DFT (r2SCAN) run on Sc6CN2 [C2/m], (40-1) surface finished: surface energy = 1.52 J/m²
DFT (r2SCAN) run on tetragonal Co2Ni3 [I4/mmm] finished: largest atomic moment = 2.00 μB, magnetisation = 1.29 T, size of the spin polarisation at Fermi level = 63 %, lead of parallel spins over the best other order = 34 meV per magnetic atom [experimental value: Ni0.6Co0.4 (alloy, fcc, Fm-3m): saturation magnetisation 1.16 T]
r2SCAN+rVV10 run on LuWN2 [Pnma] finished: shear modulus = 178 GPa, Young's modulus = 437 GPa
hybrid DFT (HSE06) run on WSbAsO6 [Amm2] finished: net moment = 0.00 μB per atom
hybrid DFT (HSE06) run on B1 BaTe finished: lattice thermal conductivity in its best direction at 300 K by the Boltzmann equation in HSE06 = 7.39 W/(m K)
DFT (r2SCAN) run on rhombohedral Zr3NbC4 [R-3m] finished: resistivity at 300 K of a square wire 8 nm wide in r2SCAN, with any correction for spin-orbit coupling = 59.2 μΩ cm, Drude lifetime of the electrons at 300 K = 7.35 fs, phonon-limited resistivity at 77 K by Ziman's formula in r2SCAN, with any correction for spin-orbit coupling = 3.65 μΩ cm, plasma energy in r2SCAN = 4.24 eV, rise of the phonon-limited resistivity with temperature at 300 K in r2SCAN, with any correction for spin-orbit coupling = 0.447 % per K, ratio of the highest to the lowest resistivity by direction in r2SCAN, with any correction for spin-orbit coupling = 1.03
an optimally tuned hybrid with spin-orbit coupling run on epsilon-Ag2V4O11 finished: calculated band gap = 2.65 eV [experimental value: Ag2V4O11 (C2/m): band gap 2.0 eV (nanostructure, diffuse reflectance)]
DFT (r2SCAN) run on Ti3Pt2Zn [Pmma] finished: net moment = 0.00 μB per atom
PBE0 run on K2Cd2Si2O7 [P-31m] finished: volume = 13.1 Å³ per atom
hybrid DFT (HSE06) run on rhombohedral Sn3WO6 [R-3] finished: calculated band gap = 1.18 eV
DFT (r2SCAN) run on monoclinic Th2C2As [C2/c] finished: shear modulus = 53 GPa, Young's modulus = 137 GPa
hybrid DFT (HSE06) run on tetragonal BaCuSeF [P4/nmm] finished: energy of formation = -2.23 eV per atom
DFT (r2SCAN) run on orthorhombic ZrIrSi [Pnma] finished: bulk modulus = 215 GPa
DFT (r2SCAN) run on Sc6Pd5 [Immm], (123) surface finished: work function = 3.56 eV
DFT (r2SCAN) run on CaPdIn2 [Cmcm], (112) surface finished: surface energy = 0.88 J/m²
DFT (r2SCAN) run on FeCo3Ni3 [R3] finished: volume = 10.8 Å³ per atom
Meep, on r2SCAN run on monoclinic CrV2S4 [C2/m], gap: HSE06 finished: mask's difference in best focus between two pitches = 6.5 nm, contrast of the mask's dense lines = 96.3 %
DFT (r2SCAN) run on orthorhombic Ag5Si2 [Cmcm] finished: energy of formation = 0.28 eV per atom
Boltzmann equation in r2SCAN+U, with O's mass set to 27 run on cubic Ni2GeO4 [Fd-3m], temperature: 300, mass of: O, mass: 27.0 (remark: without scattering by spins) finished: lattice thermal conductivity along b at 300 K by the Boltzmann equation in r2SCAN+U, with one element's mass changed = 29.62 W/(m K), lattice thermal conductivity along c at 300 K by the Boltzmann equation in r2SCAN+U, with one element's mass changed = 29.62 W/(m K)
r2SCAN+rVV10 run on tetragonal GeO2 finished: density = 6.26 g/cm³, energy above competing phases = -526 meV/atom, cohesive energy = 5.16 eV/atom [experimental value: density 6.239 g/cm³ (tetragonal, 298 K), cohesive energy 340.9 kcal/mol (rutile)]
r2SCAN+rVV10 run on monoclinic SnGeSe2 [Pm] finished: bulk modulus = 38 GPa
r2SCAN+rVV10 run on half-Heusler FeTiTe finished: net moment = 0.00 μB per atom
DFT (r2SCAN) run on tetragonal Ag2MnSiS4 [I-4] finished: density = 4.15 g/cm³, energy above competing phases = -15 meV/atom, cohesive energy = 3.83 eV/atom
DFT (r2SCAN) run on rhombohedral Ca2Pd3 [R-3m], spin-orbit: if heavy finished: logarithmic mean energy of the phonons that couple in r2SCAN, with any correction for spin-orbit coupling = 8.7 meV, product of λ and the phonons' mean square energy in r2SCAN, with any correction for spin-orbit coupling = 40 meV²